First-principles data

- bismuth iridate pyrochlore: r2SCAN G 90 GPa, elastic modulus 235 GPa
- AlSiAsO₅ (space group P1̄): r2SCAN G 44.1 GPa, elastic modulus 109 GPa
- CsPrMgS3 (space group Cmcm): r2SCAN+rVV10 G 16 GPa, elastic modulus 41 GPa
- magnesium antimonide (space group I4̄2d): r2SCAN G 23 GPa, elastic modulus 57 GPa [experiment: Mg3Sb2 (P-3m1): shear modulus 15.7 GPa (resonant ultrasound spectroscopy), Young's modulus 41 GPa (approximate value)]
- CdAlBiTe (space group R3m): r2SCAN+rVV10 G 19 GPa, elastic modulus 51 GPa
- CoOs2P6 (space group P-1): r2SCAN G 156 GPa, elastic modulus 372 GPa
- aluminium arsenate (space group Cmmm): r2SCAN G 160 GPa, elastic modulus 391 GPa
- Sr2CuTeO6 (space group I4/m): r2SCAN+U G 55 GPa, elastic modulus 146 GPa
- PbBi3 (space group C2/m): r2SCAN+rVV10 G 12 GPa, elastic modulus 31 GPa
- Pt₂ThSe₄ (space group I4₁/a): r2SCAN+D4 G 18 GPa, elastic modulus 50 GPa
- rock salt niobium(IV) carbide: r2SCAN G 215 GPa, elastic modulus 524 GPa [experiment: shear modulus 188 GPa (B1, 300 K), Young's modulus 580 GPa]
- Al₁₅Si₃P₁₁ (space group Pmm2): r2SCAN G 44 GPa, elastic modulus 112 GPa